Calculated properties

PbB<sub>2</sub>GeO<sub>6</sub> (R-3) (+1.5% (0001) biaxial strain) was studied in DFT (PBEsol), where its atomic volume equals 11.1 A^3/atom.

Within PBE+D3(BJ), Zn<sub>5</sub>Se<sub>3</sub>Te<sub>2</sub> (Imm2) (-1% axial strain in the [001] direction) is found to have an atomic volume of 25.0 A^3/atom.

AuCoVY (Amm2) (under 5 GPa pressure) was studied in SevenNet-0 (machine-learned potential), where its atomic volume equals 18.0 A^3/atom.

Within PBEsol+U, CsNiCl3 (P63/mmc) (-1.2% uniaxial strain along [0001]) is found to have an atomic volume of 25.5 A^3/atom. As measured, unstrained CsNiCl3 (P63/mmc) has a volume of 25.93 Å³/atom (100 K, diffraction).

W<sub>2</sub>CrCN<sub>2</sub> (Amm2) (+1% axial strain in the [100] direction) was studied in r2SCAN meta-GGA, where its atomic volume equals 9.6 A^3/atom.

Within GFN1-xTB (tight binding), Al<sub>4</sub>PAs<sub>3</sub> (I-42m) is found to have an atomic volume of 21.5 A^3/atom.

Within SevenNet-0 (machine-learned potential), Sr2HfRuO6 (P4/mmm) (at 2.5 GPa) is found to have an atomic volume of 13.2 A^3/atom.

hexagonal boron nitride (+3% (0001) biaxial strain) was studied in DFT-LDA, where its atomic volume equals 9.3 A^3/atom. In the lab, unstrained BN (P63/mmc) shows a volume of 9.04 Å³/atom (diffraction).

InSc<sub>2</sub>YN<sub>4</sub> (Cm) was studied in DFT (PBEsol), where its atomic volume equals 12.3 A^3/atom.

Within r2SCAN meta-GGA, palladium (under 2.5 GPa pressure) is found to have an atomic volume of 14.8 A^3/atom. Experimentally, Pd (Fm-3m) at ambient pressure has a volume of 14.71 Å³/atom (diffraction).

Within DFT (PBE), BiRuO3 (R3c) is found to have an atomic volume of 12.3 A^3/atom.

Al<sub>2</sub>SrSi<sub>2</sub> (P-3m1) (under 3 GPa pressure) was studied in LAK, where its atomic volume equals 21.9 A^3/atom.